## BaSrTe<sub>2</sub> (space group P4/mmm, tetragonal)
DFT (PBEsol) results
volume: 39.2 Å³/atom

## SbAsNb2O8 (space group No. 6)
MACE-MPA-0+D3(BJ) (machine-learned potential) results
volume: 15.5 Å³/atom

## YInScAlN4 (space group Cm)
PET-OMat-S (machine-learned potential) results
volume: 14.8 Å³/atom

## MgCdSSe (space group P3m1, trigonal)
PBE+D3(BJ) results
volume: 25.4 Å³/atom

## In2GaAl2As5 (space group R3m)
PET-MAD-S 1.6 (machine-learned potential) results
volume: 25.0 Å³/atom

## scheelite-type CaZnF<sub>4</sub>
PET-MAD-S 1.6 (machine-learned potential) results
volume: 12.7 Å³/atom
experimental value: volume 13.00 Å³/atom (diffraction)

## NaLiAg<sub>8</sub>Cl<sub>10</sub> (space group P-1, triclinic)
GFN1-xTB (tight binding) results
remark: doubtful: it relaxed to a cell whose proportions differ from the given one's by over 8%
volume: 19.8 Å³/atom

## SrCaTi<sub>2</sub>O<sub>6</sub> (space group I-42m, tetragonal)
rigid-ion Morse (force field) results
volume: 11.7 Å³/atom